Within r2SCAN, Cu_Ni in Al5NiIrRu3 in P4mm, #99 (1 of 4 replaced) is found to have a substitutional energy of 0.53 eV. Mg_Al in AlTa3C2 MAX phase (1 of 8 replaced) was studied in r2SCAN, where its unit-cell edge length a equals 3.091 Å, its length of lattice vector c equals 19.27 Å, its average distance from the dopant site to its 12 nearest neighbors equals 2.999 Å and its relative change in mean atomic volume equals 0.640 %. The (101) face of AlAuS2 in P42/m, #84 (8.3 Å thick film) was studied in HSE06, where its EA equals 3.30 eV. Pb substituting for P in a sheet of LiAlP2S6 (1 in 8) was studied in PBEsol, where its unit-cell edge length a equals 6.836 Å, its b lattice parameter equals 10.42 Å, its vertical distance between the top and bottom atoms equals 3.408 Å, its average distance from the dopant site to its 4 nearest neighbors equals 2.503 Å and its relative change in area per atom equals 2.623 %. P_V in ilmenite-type VCuO3 in R-3, #148 (1 of 8 replaced) was studied in HSE06, where its calculated largest gap near EF equals 1.564 eV and its calculated occupied-unoccupied gap equals 1.564 eV. SnSr2I6 in C2/m, #12 was studied in SevenNet-l3i5+D3(BJ) (machine-learned potential) (remark: without LO-TO splitting), where its highest-frequency Γ mode without LO–TO splitting equals 139 1/cm. Within TM, SbSe in C2/m is found to have a near-Fermi-level density of states (DOS, window half-width ≈ 0.2 eV) of 0.098 states/eV per atom. Within HISS, the (100) surface of In3AsSSe2 in Pmn21 (6.2 Å film) is found to have an EA of 4.27 eV. Within HSE06, a neutral Cu-on-Al antisite in Sc4Ag2CuAl in R-3m (32-atom cell) is found to have a near-Fermi-level density of states (DOS, window half-width ≈ 0.4 eV) of 0.565 states/eV per atom. Neutral In_Sn in SnIn3Cu4 in Pmm2, #25 (32-atom simulation cell) was studied in AM05, where its near-Fermi-level density of states (DOS, window half-width ≈ 0.4 eV) equals 0.316 states/eV per atom. The (001) surface of Ba4InO in I41/a (13.5 Å film) was studied in HSE06, where its near-Fermi-level density of states (DOS, window half-width ≈ 0.2 eV) equals 0.872 states/eV per atom. A 2D sheet of ordered Sb2S1.5Te1.5 in P2/m, #10 (2 layers thick) was studied in HSE06+D3(BJ) (remark: doubtful: the cells may differ in a second way, such as a distortion that only some of them made, so their differences needn't come from the stated change), where its EA equals 4.75 eV. Zr_Hf in Al4TaHf in F-43m, #216 (1 of 4 replaced) was studied in LDA, where its near-Fermi-level density of states (DOS, window half-width ≈ 0.4 eV) equals 0.463 states/eV per atom. Within MACE-MPA-0 (machine-learned potential), As_Co in CoV3 in Pm-3n, #223 (1 of 8 replaced) is found to have a substitutional energy of -0.75 eV. Within r2SCAN, Pt8Fe2Mn in C2/m, #12 is found to have a formation energy of -0.34 eV per atom. Within r2SCAN, Ge_Si in InLa2Si2 in P4/mbm, #127 (1 of 12 replaced) is found to have a substitutional energy of -0.26 eV. A neutral N vacancy (site 5 of 7) in In4Ga3N7 in R3m (42-atom cell, from the pure elements) was studied in r2SCAN+rVV10, where its E_f equals 1.66 eV. Within HSE06, IrPtBaGe2 in I-4m2, #119 is found to have a near-Fermi-level density of states (DOS, window half-width ≈ 0.4 eV) of 0.330 states/eV per atom. Within vdW-DF3-opt1, Sr2BaBN3 in P4/mmm is found to have a volume per atom of 18.7 Å³ per atom. Within r2SCAN, neutral v_Sr (site 2 of 2) in VMoSr4O8 in Cmmm, #65 (28-atom simulation cell) is found to have an average outward movement of the atoms coordinating the defect site of 0.098 Å and a largest host-atom relaxation distance of 0.212 Å. Within r2SCAN, the (001) face of SbP5 in P21/m, #11 (5.4 Å thick film) is found to have a surface formation energy of 0.33 J m-2. Neutral Zn_i in ordered Hg0.5Zn0.5Te in P1, #1 (24-atom simulation cell) was studied in TASK, where its calculated largest gap near EF equals 0.448 eV and its calculated occupied-unoccupied gap equals 0.448 eV. In the lab, bulk Sb2SeTe2 (alloy, R-3m) shows a band gap of 0.24 eV (300 K, infrared transmission). Within HSE06+D3, a 2D sheet of Sb2SeTe2 in P21/m, #11 (2 layers thick) is found to have a calculated Eg of 0.79 eV. Within SCAN, ordered Al0.5Ga0.5P0.5Sb0.5 in Pm, #6 (remark: doubtful: it includes the strain energy of another functional's geometry) is found to have an enthalpy of mixing ΔH_mix from the Pmn21 end members Ga2PSb and Al2PSb of 2.399 meV/atom.